First-principles data

Calculations on monoclinic BaAl₄Se₇ in Pc with PBEsol yield a lattice constant a of 7.626 Å, a unit cell dimension b of 6.498 Å, a c-axis length of 14.650 Å and a β angle of 121.20 °.
With optB88-vdW, we obtain for reedmergnerite (NaSi₃BO₈) a formation energy per atom of -2.8 eV/atom.
Calculations on 3C-carborundum in F-43m with MS2 yield a C33 of 413 GPa, a C44 of 257 GPa and a C66 of 257 GPa. In the lab, it shows a C44 of 256 GPa (cubic).
Calculations on orthorhombic Sr₄V₂O₄(Se₂O₅)(SeO₃)₄ in Fdd2 with revPBE+D3 yield a lattice constant a of 12.243 Å, a unit cell dimension b of 25.175 Å and a c-axis length of 12.836 Å. In the lab, it shows a = 12.158, b = 25.161, c = 12.859 Å (296 K, diffraction, on the paper's own axes).
Calculations on tetragonal bismuth copper selenium oxide in P4/nmm with rev-vdW-DF2 yield an average volume per atom of 17 Å3/atom.
With B3LYP, we obtain for orthorhombic CuSe₃Br in Pmna an average volume per atom of 30 Å3/atom. In the lab, CuSe3Br (Pmna) shows a volume of 24.80 Å³/atom (diffraction).
With PBE+D3, we obtain for zincblende cadmium(II) telluride an electronic contribution to the dielectric constant of 8.75. In experiments on it, the electronic permittivity is 7.3.
Calculations on tetragonal lanthanum oxide chloride with PBE0 yield a formation energy per atom of -3.4 eV/atom. Measurements on it find a formation enthalpy of -1014 kJ/mol (powder, average of published experimental values).
With PBE, we obtain for cubic cobalt disulphide in Pa-3 a calculated band gap E_g of 0.0 eV. Experimentally, CoS2 (Pa-3) has a band gap of 0 eV (a metal, no gap).
With vdW-DF-cx, we obtain for tiemannite (mercury(II) selenide) a lattice constant a of 6.165 Å. In experiments on HgSe (F-43m), a = 6.08 Å.
Calculations on monoclinic LiAlSi₂O₆ in C2/c with revPBE yield an average volume per atom of 10 Å3/atom. Experiment gives it a volume of 9.71 Å³/atom (293 K, diffraction).
With optB88-vdW, we obtain for spinel FeV₂O₄ a magnetic moment per atom of 0.0 μ_B/atom. In experiments on it, the saturation moment per atom is 0.279 μB (spinel).
Calculations on rocksalt caesium fluoride in Fm-3m with HSEsol yield a lattice constant a of 5.944 Å. In experiments on it, a = 6.01 Å (rock-salt, 298 K).
With PET-OMat (a learned potential that was trained on PBE), at its own relaxed structure and not DFT's, we obtain for D022 VNi₃ a formation energy per atom of -0.2 eV/atom.
Calculations on hydroxyl topaz (Al₂SiO₄(OH)₂) in Pnma with vdW-DF2 yield a B_0 of 143 GPa.
Calculations on zincblende gallium(III) antimonide in F-43m with r2SCAN yield a lattice constant a of 6.130 Å. In the lab, GaSb (F-43m) shows a = 6.1 Å (300 K).
With revTPSS, we obtain for galaxite (manganese(II) aluminate) a spin moment per Mn atom of 3.87 Bohr magnetons. When it is measured, the ordered moment is 3.91 μB (cubic, for Mn, 4.2 K).
Calculations on tetragonal SrCu₂O₂ in I4₁/amd (structure relaxed at the r²SCAN level) with r2SCANh yield a calculated band gap E_g of 2.9 eV. As measured, SrCu2O2 (I41/amd) has a band gap of 3.3 eV.
With QSGW, we obtain for double perovskite caesium sodium bismuth chloride (based on the r²SCAN-rVV10 crystal structure) a calculated band gap E_g of 6.9 eV. Experiment gives it an optical gap of 3.1 eV (powder, diffuse reflectance).
With B3LYP, we obtain for orthorhombic perovskite terbium scandate (structure relaxed at the r²SCAN level) (remark: 4f levels left out) a calculated band gap E_g of 6.6 eV. When TbScO3 (Pnma) is measured, the band gap is 5.61 eV (film, ellipsometry).
With QSGW with the vertex, we obtain for rhombohedral antimony(III) iodide in R-3 (based on the r²SCAN-rVV10 crystal structure) a calculated minimum direct energy gap of 3.07 eV. Experiment gives SbI3 (R-3) a band gap of 2.2 eV.
With revTPSS, we obtain for cadmium iron oxide spinel ferrite a lattice constant a of 8.723 Å. As measured, it has a = 8.69 Å (cF56).
With HSE06, we obtain for orthorhombic Pb₄V₂O₄(Se₂O₅)(SeO₃)₄ in Fdd2 a calculated minimum direct energy gap of 3.78 eV.
Calculations on α-manganese(II) molybdate with B3LYP yield a calculated band gap E_g of 3.9 eV.